- cadmium gallium selenide (CdGa2Se4) in I4/m, #87: r²SCAN+rVV10 bulk modulus 27 GPa; vs experiment: CdGa2Se4 (I-4): bulk modulus 41.5 GPa (experimental value quoted from Grzechnik et al.)
- YTi2Fe9 intermetallic in R-3m, #166: r²SCAN bulk modulus 141 GPa
- thorium neptunium nitride (Th3NpN6) in R-3, #148: r²SCAN bulk modulus 169 GPa
- hashemite (BaCrO4): r²SCAN bulk modulus 55 GPa; vs experiment: bulk modulus 53 GPa (high-pressure X-ray diffraction in methanol-ethanol)
- indium sulfide (In2S) in R-3m, #166: r²SCAN+rVV10 bulk modulus 42 GPa
- B20 FeGe in P213, #198: GGA-PBEsol bulk modulus 188 GPa; vs experiment: bulk modulus 147 GPa (cubic B20, 82 K, high-pressure synchrotron powder diffraction)
- TiWCu intermetallic in P4/nmm, #129: LDA bulk modulus 213 GPa
- barium lutetium oxide (Ba3Lu4O9) in R3, #146: r²SCAN bulk modulus 120 GPa
- luzonite-type InGa3P4: r²SCAN bulk modulus 82 GPa
- lithium lanthanum niobium oxide (Li2LaNb2O7) in I4/mmm, #139: r²SCAN bulk modulus 110 GPa
- NaNdFeWO6 in P21, #4: r²SCAN+U bulk modulus 133 GPa
- Sr2Ag5Zn5 intermetallic in Pmmm, #47: r²SCAN bulk modulus 68 GPa
- lithium yttrium telluride (LiY3Te4) in I4/mmm, #139: GGA-PBEsol bulk modulus 58 GPa
- hafnium zinc carbide (Hf2ZnC) in P63/mmc, #194: r²SCAN bulk modulus 133 GPa
- Ba3CuZn3 intermetallic in C2/m, #12: r²SCAN bulk modulus 22 GPa
- silver cadmium tin telluride (Ag2CdSnTe4) in I-4, #82: r²SCAN bulk modulus 41 GPa
- Ti5Ir intermetallic in Cmmm, #65: r²SCAN+D4 bulk modulus 139 GPa
- cesium lead oxide (Cs2PbO2) in P-1, #2: r²SCAN+rVV10 bulk modulus 22 GPa
- Y2MgPd2 intermetallic in P4/mbm, #127: r²SCAN bulk modulus 81 GPa
- Pd2In3 intermetallic in P-3m1, #164: r²SCAN+rVV10 bulk modulus 113 GPa
- Dy2MgSi2 in P4/mbm: r²SCAN bulk modulus 83 GPa
- CaSc2O4 in Cmcm: r²SCAN bulk modulus 162 GPa
- ScAg2 intermetallic in I4/mmm, #139: r²SCAN bulk modulus 99 GPa
- TiTaCu intermetallic in P4/nmm, #129: r²SCAN bulk modulus 158 GPa